Computed values

DFT-PBEsol run on Hf3GeN (space group Cmcm) finished: cell volume per atom = 15.8 Å3/atom
DFT-r2SCAN run on SnNi₂Zr₂ (space group P4₂/mnm) finished: cell volume per atom = 17.0 Å3/atom [observed: SnNi2Zr2 (P4/mbm): volume 17.05 Å³/atom (diffraction)]
r2SCAN+D4 run on H₂S (space group Pbcm) finished: cell volume per atom = 14.4 Å3/atom [observed: H2S (P42): volume 15.50 Å³/atom (diffraction)]
DFT-r2SCAN run on Ti₂Al₂O₇ (space group C2/m) finished: cell volume per atom = 10.4 Å3/atom
DFT-r2SCAN run on AgAl3As2Se2 (space group P-4m2) finished: cell volume per atom = 23.8 Å3/atom
r2SCAN+rVV10 run on InZn₂CdTe₄ (space group R3m) finished: cell volume per atom = 30.2 Å3/atom
DFT-r2SCAN run on PaLiO₃ (space group Pmmn) finished: cell volume per atom = 11.9 Å3/atom
DFT-r2SCAN run on Pd₃Cs₂S₄ (space group Fmmm) finished: cell volume per atom = 27.0 Å3/atom [observed: Pd3Cs2S4 (C2/m): volume 25.94 Å³/atom (diffraction)]
DFT-r2SCAN run on Ga₃CuNi₂Y₃ (space group P-62m) finished: cell volume per atom = 17.9 Å3/atom
DFT-r2SCAN run on Li₆NI₂Br (space group Fm-3m) finished: cell volume per atom = 19.8 Å3/atom
DFT-PBE run on CuBe2Cr3O12 (space group C2) finished: cell volume per atom = 14.8 Å3/atom
DFT-PBE run on Be₄Pt₈Ca (space group I4/mmm) finished: cell volume per atom = 14.2 Å3/atom
DFT-r2SCAN run on CdBaH₄ (space group Cc) finished: cell volume per atom = 15.1 Å3/atom
DFT-r2SCAN run on Co₄Nb₃B₇ (space group Cmcm) finished: cell volume per atom = 9.2 Å3/atom [observed: volume 9.40 Å³/atom (diffraction)]
DFT-HSE06 run on Be₅Se₃S₂ (space group Cmc2₁) finished: cell volume per atom = 15.9 Å3/atom
r2SCAN+rVV10 run on MnLa₂O₄ (space group I4/mmm) finished: cell volume per atom = 13.9 Å3/atom
r2SCAN+U run on Fe₂AgOF₅ (space group Imma) finished: cell volume per atom = 15.2 Å3/atom
r2SCAN+rVV10 run on InI (space group P4/nmm) finished: cell volume per atom = 36.5 Å3/atom [observed: InI (Cmcm): volume 37.20 Å³/atom (diffraction)]
DFT-r2SCAN run on Bi₂InIr₂ (space group P6₃/mmc) finished: cell volume per atom = 22.8 Å3/atom
r2SCAN+rVV10 run on Bi₃O₂S₃ (space group I4/mmm) finished: cell volume per atom = 20.5 Å3/atom [observed: volume 20.31 Å³/atom (diffraction)]
r2SCAN+rVV10 run on LiGa2BrCl6 (space group Cc) finished: cell volume per atom = 26.1 Å3/atom
DFT-r2SCAN run on In₂Tl₂Rb₅I₉ (space group Immm) finished: cell volume per atom = 47.3 Å3/atom
DFT-r2SCAN run on Nb₃Sr₂KO₁₀ (space group Amm2) finished: cell volume per atom = 14.0 Å3/atom
DFT-PBE run on AcAsTe (space group Pnma) finished: cell volume per atom = 31.5 Å3/atom
r2SCAN+D4 run on GeAs (space group P-4) finished: cell volume per atom = 23.1 Å3/atom
DFT-r2SCAN run on GaMn₃As (space group P4/nmm) finished: cell volume per atom = 15.1 Å3/atom
DFT-r2SCAN run on MnThPN (space group P4/nmm) finished: cell volume per atom = 18.0 Å3/atom
DFT-PBEsol run on Li4Ge7O16 (space group R-3m) finished: cell volume per atom = 10.1 Å3/atom
r2SCAN+rVV10 run on KHSO4 (space group P1) finished: cell volume per atom = 13.0 Å3/atom [observed: KHSO4 (Pbca): volume 13.95 Å³/atom (diffraction)]
DFT-PBE run on FeF4 (space group P-1) finished: cell volume per atom = 14.3 Å3/atom
r2SCAN+U run on CoBa₂O₄ (space group P-3m1) finished: cell volume per atom = 18.2 Å3/atom [observed: CoBa2O4 (P21/c): volume 16.64 Å³/atom (293 K, diffraction)]
DFT-r2SCAN run on H₅As₃O₁₀ (space group P1) finished: cell volume per atom = 12.4 Å3/atom [observed: H5As3O10 (P-1): volume 10.29 Å³/atom (diffraction)]